Ba2MoN3 (Cmce); r²SCAN; volume 19.7 Å³ per atom
ScZr2Cu (I4/mmm); r²SCAN; volume 20.2 Å³ per atom
C9H8BrN3O (P-1); r²SCAN+rVV10; volume 10.3 Å³ per atom [observed: volume = 10.91 Å³/atom (150 K, diffraction)]
K2MnBr5 (I4mm); r²SCAN+U+rVV10; volume 33.0 Å³ per atom
Rb2NaMn3F12 (P-1); r²SCAN+U; volume 15.0 Å³ per atom
La2RhSn6 (Amm2); r²SCAN; volume 27.4 Å³ per atom
Ba2RhSbN (P4/mmm); r²SCAN+rVV10; volume 27.1 Å³ per atom
Ni7Ge8 (P2/m); r²SCAN; volume 13.6 Å³ per atom
Dy2Co7B3 (P6/mmm); r²SCAN; volume 11.4 Å³ per atom [observed: volume = 11.73 Å³/atom (diffraction)]
Na2Ca3PuS6 (C2/m); r²SCAN; volume 22.8 Å³ per atom
V2WMo3 (Cmmm); r²SCAN; volume 14.8 Å³ per atom
BaAu2Sn2 (P4/nmm); r²SCAN; volume 26.3 Å³ per atom [observed: volume = 25.76 Å³/atom (273 K, diffraction)]
Ca2Au3As (Fmmm); r²SCAN; volume 22.6 Å³ per atom
Fr2NaRuF6 (Fm-3m); r²SCAN; volume 17.6 Å³ per atom
LaRhBi (P-62m); r²SCAN; volume 24.4 Å³ per atom
Ba2Al4Ge3Si (P-4m2); r²SCAN; volume 22.8 Å³ per atom